MnFePtCo₅ in Pmmm, +2% axial strain in the [010] direction
functional: SCAN
theoretical band gap: 0.00 eV

Sn3SiO8 in R-3, +1% uniaxial strain along [11-20]
functional: rigid-ion Morse (force field)
volume: 10.3 Å³ per atom

Ba₃Ca₃AlBiO₂ in P4̄m2
functional: revPBE+D3(BJ)
theoretical band gap: 0.00 eV

Si2GeSn in Pmm2, +2% uniaxial strain along [001]
functional: PW91
energy relative to the unstrained cell: 2.615 meV/atom
uniaxial stress, positive in tension: 1.739 GPa

MnCoSn₂O₆ in R3, -2.4% equibiaxial strain in (0001)
functional: DFT-PBE
density of states within about 0.2 eV of the Fermi level: 0.602 states/eV per atom
spin polarisation near the Fermi level: 97.10 %
largest spin moment on one atom: 4.200 μB

ZrWN₂ in P6̄m2, +2% axial strain in the [0001] direction
functional: DFT-PBEsol
density of states within about 0.2 eV of the Fermi level: 0.170 states/eV per atom
mean Fermi velocity: 3.030 10⁵ m/s
energy relative to the unstrained cell: 5.480 meV/atom
uniaxial stress, positive in tension: 8.229 GPa

B2 NiAl in Pm-3m, +1% uniaxial strain along [111]
functional: PW91
volume: 12.2 Å³ per atom
expt.: unstrained NiAl (Pm-3m): volume = 11.96 Å³/atom (diffraction)

C15 Laves phase BaPd₂ in Fd3̄m, +2.4% equibiaxial strain in (001), other strain components zero
functional: DFT-r2SCAN
remark: doubtful
density of states within about 0.2 eV of the Fermi level: 0.198 states/eV per atom

TiW₃ in C2/m, -2% axial strain in the [010] direction
functional: DFT-r2SCAN
density of states within about 0.2 eV of the Fermi level: 0.663 states/eV per atom
energy relative to the unstrained cell: 5.286 meV/atom
uniaxial stress, positive in tension: -5.440 GPa

ordered Mg₀.₅Cd₀.₅Te in R3m
functional: SevenNet-l3i5 (machine-learned potential)
volume: 35.5 Å³ per atom

ordered MoS₀.₂₅Se₁.₇₅ in P3m1
functional: GFN1-xTB (tight binding)
remark: doubtful: it relaxed to a cell whose proportions differ from the given one's by over 8%
mean electron mass: 0.89 electron masses

Co3SeSn2Te in R3m, -3% biaxial strain in the (10-10) plane
functional: DFT-PBEsol
net moment: 0.09 μB per atom

NbWO₄ in Pmn2₁, +3.6% equibiaxial strain in (001)
functional: DFT-PBE
volume: 12.0 Å³ per atom

Sr₂NiB₂O₆ in P2₁/c
functional: PBE+U
volume: 12.9 Å³ per atom

WMn₃Co₄P₄ in Pm, +0.75% equibiaxial strain in (100)
functional: DFT-PBE
net moment: 0.85 μB per atom

LiCa₄GaAs₄ in Cm, +1.6% axial strain in the [001] direction
functional: DFT-PBE
lowest optical phonon at the zone centre (negative if imaginary): 77.89 cm⁻¹

Zr₂NCl in P6̄m2, +2.4% equibiaxial strain in (0001)
functional: DFT (LDA)
density of states within about 0.2 eV of the Fermi level: 0.445 states/eV per atom
mean Fermi velocity: 3.548 10⁵ m/s

InScAl₂O₆ in P2₁/c, +1% equibiaxial strain in (001)
functional: DFT-HSE06
theoretical smallest direct gap: 3.327 eV

TiSn₃Se₈ in P2/m, +2.25% equibiaxial strain in (100)
functional: r²SCAN+D3(BJ)
longest distance from Sn to its first shell of neighbours: 2.735 Å
strain normal to the (100) plane: -2.645 %

TaNb₂C₃ in Immm, at the lattice parameters of TaNb₂N₃
functional: DFT-r2SCAN
density of states within about 0.2 eV of the Fermi level: 0.304 states/eV per atom

KH2PO3S in Cm, +1% biaxial strain in the (010) plane
functional: optB88-vdW
theoretical smallest direct gap: 4.596 eV

LaYAl₂O₆ in R32
functional: DFT-PBE
mean electron mass: 1.30 electron masses

PdAuSn₈ in C222
functional: PET-OMat-S (machine-learned potential)
remark: without LO-TO splitting
top optical phonon: 148 cm⁻¹

CSi2 in Imma
functional: DFT-PBEsol
volume: 14.0 Å³ per atom

NiPtCd₂Al₈ in P2/m
functional: DFT (LDA)
density of states within about 0.4 eV of the Fermi level: 0.311 states/eV per atom

ordered Si₀.₁₂₅Ge₀.₈₇₅ in Amm2, +1% axial strain in the [010] direction
functional: DFT-HSE06
theoretical band gap: 0.43 eV

SrZrO₃ in Imma
functional: DFT-PBE
remark: doubtful
hole mass (harmonic mean over directions): 2.268 m_e

Hf₂ZrNbN₄ in P2/m, +2.4% equibiaxial strain in (001)
functional: DFT-r2SCAN
density of states within about 0.2 eV of the Fermi level: 0.368 states/eV per atom

InAlO3 in P63/mmc, +1% uniaxial strain along [0001], other dimensions held
functional: PBEsol0
theoretical band gap: 4.57 eV

CdSnSSe in P4/mmm, at a pressure of 1 GPa
functional: SevenNet-0 (machine-learned potential)
volume: 23.9 Å³ per atom

hcp Al in P6₃/mmc
functional: PET-MAD-S 1.6 (machine-learned potential)
remark: without LO-TO splitting
top optical phonon: 331 cm⁻¹

fcc Ir in Fm-3m
functional: DFT-PBE
density of states within about 0.2 eV of the Fermi level: 0.962 states/eV per atom
mean Fermi velocity: 7.589 10⁵ m/s
shear modulus (Hill average): 223.7 GPa
Young's modulus (Hill average): 552.8 GPa
elastic constant C11: 588.2 GPa
elastic constant C12: 229.0 GPa
expt.: shear modulus = 209 GPa (polycrystal, 298 K), Young's modulus = 517 GPa, C11 = 590 GPa (fcc), C12 = 242 GPa (fcc, 298 K)